According to MACE-MPA-0 (machine-learned potential), ZrCuGe2 (P4/nmm) (remark: without LO-TO splitting) has a highest phonon wavenumber at q = 0 (without LO–TO splitting) of 232 cm⁻¹.

According to DFT (r2SCAN), gamma-silicon nitride (Fd-3m, cubic) (uniaxial strain ε = +1.6% along [001]) (remark: without LO-TO splitting) has a highest phonon wavenumber at q = 0 (without LO–TO splitting) of 972 cm⁻¹. Experiment gives unstrained Si3N4 (P63/m) a highest zone-centre phonon of 1047 cm⁻¹ (Raman).

According to DFT (PBEsol), In2MnMgF6 (Fm-3m) (remark: without LO-TO splitting) has a highest phonon wavenumber at q = 0 (without LO–TO splitting) of 456 cm⁻¹.

According to hybrid DFT (HSE06), Nb3N2 (R-3c) (remark: without LO-TO splitting) has a highest phonon wavenumber at q = 0 (without LO–TO splitting) of 612 cm⁻¹.

According to DFT (r2SCAN), MgV2O6 (magnesium metavanadate) (C2/m, monoclinic) (under 8 GPa pressure) (remark: without LO-TO splitting) has a highest phonon wavenumber at q = 0 (without LO–TO splitting) of 960 cm⁻¹. In experiments on MgV2O6 (C2/m) at ambient pressure, the highest zone-centre phonon is 925 cm⁻¹ (powder, Raman).

At the SevenNet-0 (machine-learned potential) level, Au4 Ba1 Pt1 (Cmmm, orthorhombic) (under 4 GPa pressure) (remark: without LO-TO splitting) shows a highest phonon wavenumber at q = 0 (without LO–TO splitting) of 153 cm⁻¹.

According to hybrid DFT (HSE06), Rh5 Ta3 (Cmmm, orthorhombic) (under biaxial strain of +0.8% in the (001) plane) (remark: without LO-TO splitting) has a highest phonon wavenumber at q = 0 (without LO–TO splitting) of 215 cm⁻¹.

At the DFT (PBEsol) level, LiZnAs (lithium zinc arsenide) (P6_3mc, hexagonal) (remark: without LO-TO splitting) shows a highest phonon wavenumber at q = 0 (without LO–TO splitting) of 314 cm⁻¹.

According to DFT (PBEsol), Ag2 Al1 La2 (Immm, orthorhombic) (cell parameters taken from Ca2Ag2Al) (remark: without LO-TO splitting) has a highest phonon wavenumber at q = 0 (without LO–TO splitting) of 287 cm⁻¹.

At the PET-OMat-S (machine-learned potential) level, Al1 Au2 La1 Zn1 (I-4m2, tetragonal) (remark: without LO-TO splitting) shows a highest phonon wavenumber at q = 0 (without LO–TO splitting) of 231 cm⁻¹.

At the HISS level, Al1 Ga1 Ta1 Zn1 (I-4m2, tetragonal) (remark: without LO-TO splitting) shows a highest phonon wavenumber at q = 0 (without LO–TO splitting) of 381 cm⁻¹.

According to DFT (PBEsol), Ag1 C1 Sc2 (R-3m, rhombohedral) (remark: without LO-TO splitting) has a highest phonon wavenumber at q = 0 (without LO–TO splitting) of 490 cm⁻¹.

At the DFT (PBEsol) level, Co1 F6 Sn1 (R-3, rhombohedral) (remark: without LO-TO splitting) shows a highest phonon wavenumber at q = 0 (without LO–TO splitting) of 548 cm⁻¹.

According to hybrid DFT (HSE06), In3GaP3As (Pm) (-2.25% biaxial strain in the (001) plane) (remark: without LO-TO splitting) has a highest phonon wavenumber at q = 0 (without LO–TO splitting) of 361 cm⁻¹.

According to hybrid DFT (HSE06), F4 Fr2 H2 In1 K1 (I4/mmm, tetragonal) (remark: without LO-TO splitting) has a highest phonon wavenumber at q = 0 (without LO–TO splitting) of 1664 cm⁻¹.

At the r2SCAN+D3(BJ) level, S1 Se2 (C2, monoclinic) (remark: doubtful: it relaxed to a cell whose proportions differ from the given one's by over 8%; without LO-TO splitting) shows a highest phonon wavenumber at q = 0 (without LO–TO splitting) of 335 cm⁻¹.

At the HISS level, C1 Sb1 Sc2 (P6_3/mmc, hexagonal) (remark: without LO-TO splitting) shows a highest phonon wavenumber at q = 0 (without LO–TO splitting) of 556 cm⁻¹.

According to PET-MAD-S 1.6+D3(BJ) (machine-learned potential), Br2 H1 Y1 (P6_3/mmc, hexagonal) (under biaxial strain of +1.2% in the (0001) plane) (remark: without LO-TO splitting) has a highest phonon wavenumber at q = 0 (without LO–TO splitting) of 1098 cm⁻¹.

At the rigid-ion Morse (force field) level, Mg3 O8 Si2 Zn1 (R-3m, rhombohedral) (remark: without LO-TO splitting) shows a highest phonon wavenumber at q = 0 (without LO–TO splitting) of 883 cm⁻¹.

At the SevenNet-l3i5 (machine-learned potential) level, Ca2 O3 Zn1 (P2_1/m, monoclinic) (remark: without LO-TO splitting) shows a highest phonon wavenumber at q = 0 (without LO–TO splitting) of 505 cm⁻¹.

At the SevenNet-0+D3(BJ) (machine-learned potential) level, Hg1 Se2 Te2 Zn3 (P3m1, trigonal) (remark: without LO-TO splitting) shows a highest phonon wavenumber at q = 0 (without LO–TO splitting) of 205 cm⁻¹.

According to DFT (r2SCAN), Cu2 Ga1 Te4 Y1 (P2/m, monoclinic) (remark: without LO-TO splitting) has a highest phonon wavenumber at q = 0 (without LO–TO splitting) of 187 cm⁻¹.

At the DFT (PBEsol) level, Al4 Ru5 Ta1 (P4/mmm, tetragonal) (remark: without LO-TO splitting) shows a highest phonon wavenumber at q = 0 (without LO–TO splitting) of 361 cm⁻¹.

At the PET-MAD-S 1.6 (machine-learned potential) level, Cl2 Te2 Zn3 (I2_13, cubic) (remark: without LO-TO splitting) shows a highest phonon wavenumber at q = 0 (without LO–TO splitting) of 246 cm⁻¹.